When Si on the Al site (next to 8 Al, 2 Nb, 1 Ta and 1 W) in TaNbWAl9 (No. 42) (substitution level 1/27) is calculated with r²SCAN-L, the D(E) averaged from about 0.4 eV below to about 0.4 eV above EF is 0.352 states/eV per atom.
We ran HSE12s on Li on the Cu site (site 1 of 2) in Ag3Cu4 (No. 146) (Li doping level: 25%) and found that its D(E) averaged from about 0.4 eV below to about 0.4 eV above EF is 0.230 states/eV per atom.
We ran r²SCAN+SOC on Ag on the Pt site in CaPtP (No. 187) (Ag doping level: 12.5%) and found that its D(E) averaged from about 0.4 eV below to about 0.4 eV above EF is 0.376 states/eV per atom.
When CoPd3 (No. 123) is calculated with HSE12s, the theoretical electronic band gap is 0.00 eV.
When In6P4SbAs (Pm) is calculated with PET-OMat-S (machine-learned potential), the E_f is -0.19 eV atom⁻¹.
When the (110) Au3Cu2Ge surface (No. 123) (film 8.8 angstroms in thickness) is calculated with r²SCAN (remark: doubtful), the D(E) averaged from about 0.2 eV below to about 0.2 eV above EF is 0.265 states/eV per atom.
When SrGeV2O8 (C2/m) is calculated with r²SCAN, the average volume per atom is 13.8 Å^3/atom.
When the (100) Sr5Se4Te surface (No. 87) (film 9.9 angstroms in thickness) is calculated with r²SCAN, the IP is 4.59 eV.
When Li on the Ag site (next to 2 Ag and 10 Pt) in Pt5Ag3 (No. 65) (Li doping level: 16.7%) is calculated with HSE, the D(E) averaged from about 0.4 eV below to about 0.4 eV above EF is 0.569 states/eV per atom.
We ran GGA-PBEsol on BeHg3Zn2Te6 (No. 8) and found that its theoretical maximum gap around the Fermi energy is 0.270 eV and its theoretical highest occupied to lowest unoccupied eigenvalue gap is 0.270 eV.
When Cd substituting for Ca in Ca4GeP (P4/mmm) (1 in 16) is calculated with r²SCAN, the c lattice constant is 6.966 Å, the ⟨dNN⟩ (dopant site, 4-fold coordination) is 3.014 Å and the change in average atomic volume is -0.530 %.
We ran DSH on a neutral S vacancy (site 4 of 4) in Sn5S4Se6 (P3m1) (45-atom cell) and found that its theoretical maximum gap around the Fermi energy is 1.774 eV and its theoretical highest occupied to lowest unoccupied eigenvalue gap is 1.774 eV. In the lab, undoped SnS0.8Se1.2 (alloy, P-3m1) shows a band gap of 1.53 eV (300 K, piezoreflectance).